DFT results

Crystal & Symmetry & Functional & Result & experiment \\
\hline
A15 Nb₃Au & - & PBE+D3 & lattice constant a 5.174 Å & a = 5.2 Å (A15) \\
scheelite-type CaMoO4 & I41/a & revPBE & formation energy -2.4 eV per atom & formation enthalpy = -1541.4 kJ/mol (single crystal, 298 K) \\
perovskite lanthanum indium oxide & - & vdW-DF-cx & volume 14 Å³ per atom & volume = 13.97 Å³/atom (295 K, diffraction) \\
NiSO₄·H₂O & C2/c, No. 15 & r²SCAN & bulk modulus 69 GPa & bulk modulus = 60 GPa (monoclinic kieserite type (alpha), high-pressure crystallography) \\